Simulation summary

HSE06 gives monoclinic Bi2Sb4O13 [C2/c] a theoretical bandgap energy of 1.8 eV. r²SCAN predicts that monoclinic Zr12Au4C9Bi6 [C2/m] has a theoretical bandgap energy of 0.0 eV. r²SCAN predicts that tetragonal LiCu3 [I4/mmm] has a theoretical bandgap energy of 0.0 eV. r²SCAN gives CaCu5-type LaNi5 [P6/mmm] a theoretical bandgap energy of 0.0 eV. Experiment gives LaNi5 (P6/mmm) a band gap of 0 eV (a metal, no gap). HSE06 gives hexagonal BaPtO3 [P6_3cm] a theoretical bandgap energy of 3.7 eV. r²SCAN predicts that orthorhombic Mg4NiO5 [Fdd2] has a theoretical bandgap energy of 3.0 eV. r²SCAN gives tetragonal RuIn3 [P4_2/mnm] a theoretical bandgap energy of 0.4 eV. HSE06 predicts that hexagonal GaAlSeS [P6_3mc] has a theoretical bandgap energy of 2.2 eV. r²SCANh predicts that triclinic Ge6Si6TeS23 [P1] has a theoretical bandgap energy of 2.7 eV. r²SCAN+rVV10 predicts that triclinic V4Re2Si4O25 [P-1] has a theoretical bandgap energy of 3.8 eV. HSE06 gives orthorhombic Rb2Zn3Sn2S8 [C222] a theoretical bandgap energy of 2.4 eV. GW (G₀W₀@r²SCAN) gives tetragonal KMgP [P4/nmm] a theoretical bandgap energy of 2.9 eV. HSE06 gives CaAg2Sn2Cl8 [Pnn2] a theoretical bandgap energy of 3.2 eV. r²SCAN+rVV10 gives rhombohedral WSi2N4 [R3m] a theoretical bandgap energy of 2.1 eV. GW (G₀W₀@r²SCAN) gives monoclinic NaAg2Mg2Ga3S8 [P2] (start: r²SCAN) a theoretical bandgap energy of 3.1 eV. PBE0 gives trigonal ThB2O5 [P321] a theoretical bandgap energy of 7.2 eV.